Computed values

Ga<sub>2</sub>AlAs<sub>3</sub> [Cm] by PET-OMat-S (machine-learned potential) => K<sub>0</sub> 62 GPa
HfTiN<sub>2</sub> [Pmmn], biaxially strained by -3% in the (001) plane by DFT (r2SCAN) => atomic volume 10.2 Å3/atom
ZrGePbO<sub>6</sub> [P2] by DFT (PBEsol) (remark: doubtful) => conduction-band effective mass 2.09 m_e
AgAsCl<sub>4</sub> [P-1] by vdW-DF-C09 => computed bandgap 0.00 eV
HfO<sub>2</sub> [Pca2<sub>1</sub>] by PET-OMat-S (machine-learned potential) => lowest optical phonon frequency at Γ (imaginary shown as negative) 117.1 cm^-1
Ti3Cu3Ga2B [Amm2] by DFT (PBE) (remark: doubtful: it includes the strain energy of another functional's geometry) => enthalpy of formation -0.16 eV atom⁻¹
α-Sn by rev-vdW-DF2 (remark: without LO-TO splitting) => top zone-centre optical mode 171 cm^-1 [experiment: Sn (diamond cubic (alpha-Sn), Fd-3m): highest zone-centre phonon = 198 cm⁻¹ (film, 300 K, Raman spectroscopy)]
Al<sub>2</sub>SbBi [P4mm] by PBE+D3(BJ) (remark: doubtful) => average Fermi velocity 4.541 10⁵ m/s
WO3 [Pm-3m], +1.6% uniaxial strain along [001] by SevenNet-l3i5 (machine-learned potential) (remark: without LO-TO splitting) => top zone-centre optical mode 587 cm^-1
NaMgHBr2 [P2/m] by PBE+D3(BJ) => atomic volume 20.9 Å3/atom
In<sub>2</sub>WO<sub>6</sub> [P4<sub>2</sub>/mnm], biaxially strained by -2% in the (001) plane by DFT (PBE) (remark: without LO-TO splitting) => top zone-centre optical mode 826 cm^-1
tetragonal perovskite SrHfO<sub>3</sub> by DFT (PBEsol) => enthalpy of formation -3.51 eV atom⁻¹ [experiment: SrHfO3 (Pnma): formation enthalpy = -1784 kJ/mol (298 K, Kubaschewski's thermochemical tables)]